Simulation summary

[DFT-PBE] Ni (nickel): volume = 10.9 Å³ per atom [experiment: volume = 10.94 Å³/atom (diffraction)]
[rev-vdW-DF2] hexagonal BN (boron nitride) (P-6m2), two-dimensional structure, thickness of 2 layers (remark: doubtful): electron affinity = 1.65 eV [experiment: BN (cubic, F-43m): electron affinity = -0.3 eV]
[HSE06+D3(BJ)] theta-aluminum(III) oxide (C2/m), point defect Fᵢ[0], 30-site supercell: calculated widest gap near the Fermi level = 5.491 eV, calculated gap between filled and empty levels = 0.619 eV, net spin moment of the cell = 1 μB, largest spin moment on one atom = 0.457 μB [experiment: undoped Al2O3 (θ, C2/m): band gap = 7.4 eV]
[PBE+D3] BiInBr₆, two-dimensional structure, +2.4% in-plane biaxial strain: electron affinity = 4.43 eV